Computed values

orthorhombic Pd3As2 in Ibam, No. 72 by DFT (PBEsol) (remark: without LO-TO splitting) → highest Γ-point phonon frequency 327 cm-1
tetragonal CdHg4Te5 in I-4m2, No. 119 by Stillinger-Weber (force field) (remark: without LO-TO splitting) → highest Γ-point phonon frequency 193 cm-1 [experiment: Hg0.8Cd0.2Te (alloy, F-43m): highest zone-centre phonon 152 cm⁻¹ (film, 300 K, far-infrared reflectivity)]
Ca3Ni7Si2 in R-3m by DFT (r2SCAN) (remark: without LO-TO splitting) → highest Γ-point phonon frequency 425 cm-1
rhombohedral Co3Ga2Al2 in R-3m, No. 166 by DFT (PBEsol) (remark: without LO-TO splitting) → highest Γ-point phonon frequency 368 cm-1
tetragonal Ti3Cu2 in I4/mmm, No. 139 by DFT (PBEsol) (remark: without LO-TO splitting) → highest Γ-point phonon frequency 299 cm-1
Sr2CN2F2 in P-3m1 by DFT (PBEsol) (remark: without LO-TO splitting) → highest Γ-point phonon frequency 2100 cm-1
orthorhombic Pd3Cu2In in Cmmm, No. 65 by SevenNet-l3i5 (machine-learned potential) (remark: doubtful: it relaxed to a cell whose proportions differ from the given one's by over 8%; without LO-TO splitting) → highest Γ-point phonon frequency 188 cm-1
tetragonal Co4Pt5Ni4 in I4/m, No. 87 by MACE-MPA-0 (machine-learned potential) (remark: without LO-TO splitting) → highest Γ-point phonon frequency 236 cm-1
hexagonal Ta3AsP2 in P-6m2, No. 187 by MACE-MPA-0 (machine-learned potential) (remark: without LO-TO splitting) → highest Γ-point phonon frequency 267 cm-1
monoclinic Rb2BaSn2Se4 in C2/m, No. 12 by SevenNet-l3i5 (machine-learned potential) (remark: without LO-TO splitting) → highest Γ-point phonon frequency 173 cm-1
orthorhombic Ca2Pd2Cu in Immm, No. 71 by DFT (PBEsol) (remark: without LO-TO splitting) → highest Γ-point phonon frequency 224 cm-1
K2CdCl4 in C2/m by MACE-MPA-0 (machine-learned potential) (remark: without LO-TO splitting) → highest Γ-point phonon frequency 224 cm-1
tetragonal BaGeAs2 in I-42d, No. 122 by DFT (PBEsol) (remark: without LO-TO splitting) → highest Γ-point phonon frequency 264 cm-1
tetragonal VCr7 in I4/mmm, No. 139 by PET-OMat-S (machine-learned potential) (remark: without LO-TO splitting) → highest Γ-point phonon frequency 338 cm-1
Ba4MgIn in P4/mmm by PET-MAD-S 1.6 (machine-learned potential) (remark: without LO-TO splitting) → highest Γ-point phonon frequency 157 cm-1
Sc6AlN7 in C2/m by SevenNet-l3i5+D3(BJ) (machine-learned potential) (remark: without LO-TO splitting) → highest Γ-point phonon frequency 683 cm-1
Ti4BiN2S in P-6m2 by DFT (PBEsol) (remark: without LO-TO splitting) → highest Γ-point phonon frequency 581 cm-1
CoCu3Al5 in I-4m2 by EAM (force field) (remark: without LO-TO splitting) → highest Γ-point phonon frequency 289 cm-1
rhombohedral Hg2Zn3Se3Te2 in R3m, No. 160 by Stillinger-Weber (force field) (remark: without LO-TO splitting) → highest Γ-point phonon frequency 312 cm-1
Rh2CuAl8 in C2/m by DFT (PBEsol) (remark: without LO-TO splitting) → highest Γ-point phonon frequency 531 cm-1
tetragonal TiRh5Zn2 in I4/mmm, No. 139 by MACE-MPA-0 (machine-learned potential) (remark: without LO-TO splitting) → highest Γ-point phonon frequency 213 cm-1
InAlTe3 in Cc by PET-OMAD-S (machine-learned potential) (remark: without LO-TO splitting) → highest Γ-point phonon frequency 342 cm-1
Ta3Mo4Cr in P4/mmm by SevenNet-0 (machine-learned potential) (remark: without LO-TO splitting) → highest Γ-point phonon frequency 178 cm-1
rhombohedral InGa4P2Sb3 in R3m, No. 160 by DFT (PBEsol) (remark: without LO-TO splitting) → highest Γ-point phonon frequency 347 cm-1